Computed values

Q: What does optB88-vdW give for the MoSiC2 (11-20) surface (P6_3mc, no. 186) (7.8 Å film) (remark: doubtful: it includes the strain energy of another functional's geometry)?
A: The specific surface energy is 2.14 J/m^2.

Q: What does DFT-r2SCAN give for the (010) face of NbW2Mo3 intermetallic (Cmm2, no. 35) (6.8 Å film)?
A: The computed E_g is 0.00 eV.

Q: What does non-SCC DFTB (tight binding) give for α-cristobalite silica (P4_32_12, no. 96)?
A: The volume per atom is 13.5 Å3/atom.
In the lab, it shows a volume of 14.35 Å³/atom (diffraction).

Task: estimate the DFT-PBE result for the (100) face of TiWNi4 intermetallic (C2/m, no. 12) (3.9 Å film).
Answer: work function 4.81 eV

Q: What does HSE06@PBE give for the (010) face of lanthanum yttrium oxide (LaYO3) (C2/m, no. 12) (3.8 Å film)?
A: The conduction band minimum below the vacuum level is 1.19 eV.

Task: estimate the DFT-PBEsol result for Zn2ZrTiO6 (C2/m).
Answer: volume per atom 12.4 Å3/atom

Task: estimate the HSE06@PBE result for the GeSiN2O (001) surface (P2_1, no. 4) (19.3 Å film).
Answer: computed E_g 4.26 eV

Q: What does MACE-MPA-0 (machine-learned potential) give for neutral Va_Na in sodium metasilicate (Na2SiO3) (Cmc2_1, no. 36) (36-atom cell, from the pure elements)?
A: The defect formation energy is 3.08 eV.

Q: What does optB88-vdW give for Sn2Ge2Se3Te (Pm, no. 6)?
A: The reciprocal of the direction-averaged inverse hole effective mass is 0.225 m_0.

Task: estimate the DFT-PBEsol result for a neutral Sc-on-In antisite in ScInN2 (R-3m) (32-atom cell, from the pure elements).
Answer: defect formation energy -4.21 eV

Task: estimate the DFT-PBE result for the wurtzite indium phosphide (10-10) surface (P6_3mc, no. 186) (10.9 Å film).
Answer: average nearest-neighbor distance 2.537 angstrom, distance between the top and bottom atomic planes of the slab 9.039 angstrom and minimum atomic pair distance r_min 2.473 angstrom

Q: What does DFT-PBEsol give for neutral As_Ga (site 1 of 3) in GaAlAs2 (gallium aluminum arsenide) (P3m1, no. 156) (48-atom cell)?
A: The mean radial shift ⟨Δr⟩ of the defect's first neighbours (negative if inward) is 0.103 angstrom and the maximum atomic displacement in the host lattice is 0.118 angstrom.

Q: What does DFT-r2SCAN give for GeCSi6 (Cm, no. 8)?
A: The formation energy from the elements is 0.18 eV per atom.

Q: What does DFT-PBEsol give for the wolframite-type scandium tantalate (001) surface (10.1 Å film)?
A: The specific surface energy is 1.54 J/m^2.

Task: estimate the DFT-PBEsol result for NbW2 intermetallic (P-3m1, no. 164).
Answer: computed E_g 0.00 eV

Q: What does DFT-PBEsol give for the (10-10) face of WMoGe2 (tungsten molybdenum germanide) (P-3m1, no. 164) (10.9 Å film)?
A: The specific surface energy is 1.95 J/m^2.

Task: estimate the GFN1-xTB (tight binding) result for SnSi4GeC6 (Cm, no. 8).
Answer: reciprocal of the direction-averaged inverse hole effective mass 0.886 m_0 and mixing enthalpy with respect to Cm SnSi5C6 and Cm SnGe5C6 -46.26 meV per atom

Q: What does HSE06@PBE give for the cubic cadmium fluoride (110) surface (5.8 Å film)?
A: The computed E_g (direct) is 4.941 eV.
Experiment gives bulk CdF2 (Fm-3m) a smallest direct gap of 8.7 eV.

Task: estimate the HSE06@PBE result for the zinc-blende magnesium selenide (110) surface (4.2 Å film).
Answer: conduction band minimum below the vacuum level 3.02 eV

Q: What does SevenNet-0 (machine-learned potential) give for SnSiGe2O8 (P2/m, no. 10)?
A: The polycrystalline shear modulus in the Voigt-Reuss-Hill approximation is 116.9 GPa, the Young's modulus (Voigt–Reuss–Hill average) is 298.1 GPa, the highest Gamma-point phonon wavenumber of the calculated cell is 829.8 cm^-1 and the mixing enthalpy with respect to P2/m SnSi3O8 and P2/m SnGe3O8 is 11.99 meV per atom.

Q: What does PBE+D3(BJ) give for neutral Va_Cd in wurtzite cadmium sulfide (P6_3mc, no. 186) (36-atom cell, S-rich) (remark: doubtful: it includes the strain energy of another functional's geometry)?
A: The defect formation energy is 2.55 eV.

Task: estimate the HSE03 result for a vanadium dopant on a germanium site in GeSnO4 (Cmmm, no. 65) (1 in 4).
Answer: computed largest eigenvalue gap in the neighborhood of the Fermi level 2.965 eV, computed E_LUMO − E_HOMO 2.965 eV, cell spin magnetic moment 1 μB and maximum site-projected spin moment 0.807 μB

Q: What does DFT (LDA) give for the WGeSi (100) surface (I4mm, no. 107) (8.2 Å film) (remark: doubtful: it includes the strain energy of another functional's geometry)?
A: The specific surface energy is 2.66 J/m^2.

Q: What does BLYP give for the (110) surface of ThSi2-type BaGe2 (I41/amd) (8.3 Å film) (remark: doubtful: it includes the strain energy of another functional's geometry)?
A: The specific surface energy is 0.32 J/m^2.